Computed values

HSE06 gives CuKS (space group No. 62) a theoretical band gap of 2.97 eV.

r2SCAN predicts that Si2(CN2)N2 (space group Aea2) has a theoretical band gap of 4.93 eV.

r2SCAN gives Lu3Os (space group Pnma) a theoretical band gap of 0.00 eV.

HSE06 gives UBa3O6 (space group No. 148) a theoretical band gap of 4.10 eV.

PBE predicts that CaPSe3 (space group P21/c) has a theoretical band gap of 2.13 eV.

HSE06 gives ZnGeF6 (zinc hexafluorogermanate) (space group No. 148) a theoretical band gap of 7.27 eV.

r2SCANh predicts that ThCaH6 (space group No. 123) has a theoretical band gap of 0.27 eV.

HSE06 predicts that elpasolite ScNaK2F6 (space group No. 225) has a theoretical band gap of 9.18 eV.

HSE06 gives Pb3Te2Br2 (space group R-3m) a theoretical band gap of 1.74 eV.

r2SCAN predicts that Sr2CmTaO6 (space group No. 146) has a theoretical band gap of 3.35 eV.

r2SCAN gives Ir3Sc (space group No. 123) a theoretical band gap of 0.00 eV.

evGW0 predicts that WLiRbO4 (space group No. 9) has a theoretical band gap of 7.78 eV.

HSE06 gives CuCsSe (space group No. 194) a theoretical band gap of 1.47 eV.

HSE06 predicts that TeOF2 (space group P21) has a theoretical band gap of 5.53 eV.

r2SCAN predicts that CoCuF6 (space group No. 150) has a theoretical band gap of 0.66 eV.

PBE gives A-type samarium oxide (remark: 4f levels left out) a theoretical band gap of 3.93 eV. Measurements on Sm2O3 (phase not stated) find a band gap of 4.9 eV.

r2SCAN predicts that CoS (cobalt(II) sulfide) (space group No. 66) has a theoretical band gap of 0.29 eV.

r2SCAN+rVV10 predicts that NaCs4Cl3 (space group No. 221) has a theoretical band gap of 0.34 eV.

r2SCAN+D4 predicts that S2F9As (space group No. 4) has a theoretical band gap of 3.67 eV.

r2SCAN predicts that Co2Na7O8 (space group No. 6) has a theoretical band gap of 0.00 eV.

HSE06 predicts that LuRbS2 (space group No. 166) has a theoretical band gap of 3.23 eV. Experimentally, LuRbS2 (R-3m) has a band gap of 4.0 eV (doped, band edge in photoluminescence excitation).

r2SCANh gives rhombohedral KNbO3 (space group R3m) a theoretical band gap of 3.58 eV.

HSE06 predicts that MnMgF6 (space group No. 148) has a theoretical band gap of 5.21 eV.

HSE06 gives HgTlSi7As (space group R3m) a theoretical band gap of 0.47 eV.

r2SCAN gives Co2FeO4 (iron cobaltite) (space group No. 166) a theoretical band gap of 0.00 eV.

HSE06 predicts that LaPS (space group No. 11) has a theoretical band gap of 0.74 eV.

r2SCAN gives LuCl3 (lutetium chloride) (space group No. 194) a theoretical band gap of 5.00 eV.

HSE06 gives ZrMgSr2O5 (space group No. 46) a theoretical band gap of 4.85 eV.

HSE06 predicts that Li4SiO4 (space group R3m) has a theoretical band gap of 6.95 eV.

r2SCAN predicts that La3RbO4Br2 (space group No. 123) has a theoretical band gap of 3.27 eV.

r2SCAN predicts that MnRe (space group No. 227) has a theoretical band gap of 0.00 eV.

r2SCAN gives ZnCdCaN2 (space group No. 156) a theoretical band gap of 0.29 eV.